DFT results

tetragonal MnPdAl₂ (space group P4/mmm, #123)
functional: DFT-LDA
remark: doubtful: it includes the strain energy of another functional's geometry
energy of formation: -0.5 eV per atom

rhombohedral LiCuRuBr₆ (space group R3, #146)
functional: DFT-LDA
largest spin moment on one atom: 0.840 μB
energy of mixing from Li2RuBr6 and Cu2RuBr6 in the R-3 structure: -13.20 meV/atom

orthorhombic Ba₅ZnCd₅ (space group Amm2, #38)
functional: HSE06 hybrid DFT
remark: doubtful: it includes the strain energy of another functional's geometry
energy of formation: -0.2 eV per atom

monoclinic Ca₂ZnCdAs₂ (space group P2/m, #10)
functional: MACE-MPA-0 (machine-learned potential)
elastic Debye temperature: 233.0 K

NbRh2Al3 (space group P4/mmm), (110) surface, 8.3 Å film
functional: DFT (PBEsol)
work function: 4.6 eV

orthorhombic Ti₄Ru₃Cu (space group Pmmm, #47), point defect Ta_Ti (next to 4 Cu and 4 Ru), 1 in 16
functional: r2SCAN meta-GGA
substitution energy: 0.5 eV

tetragonal PrRuGe (space group P4/nmm, #129)
functional: HSE03
density of states within about 0.2 eV of the Fermi level: 0.640 states/eV per atom
spin polarisation near the Fermi level: -12.61 %
largest spin moment on one atom: 2.070 μB
expt.: ordered moment 2.39 μB (for Pr, neutron diffraction)

trigonal Zr₃RuZn₂(101̄0) slab (space group P3̄m1, #164), 15.9 Å film
functional: r2SCAN meta-GGA
work function: 3.8 eV

rhombohedral MgCd₄S₃Se₂(112̄0) slab (space group R3m, #160), 6.3 Å film
functional: r2SCAN meta-GGA
electron affinity: 3.8 eV

MgB4 (space group Pnma), Be substituting for B (5-fold site), 1 in 32
functional: PET-OMAD-S (machine-learned potential)
substitution energy: 1.3 eV

Pb3SeTe2 (space group C2/c), (010) surface, 20.2 Å film
functional: r2SCAN meta-GGA
mean distance to the nearest neighbour: 3.055 Å
distance between the film's outermost nuclei: 18.53 Å
shortest distance between two atoms: 2.908 Å

La2Sc2BiSb (space group I4mm)
functional: DFT (PBEsol)
volume: 28 Å³ per atom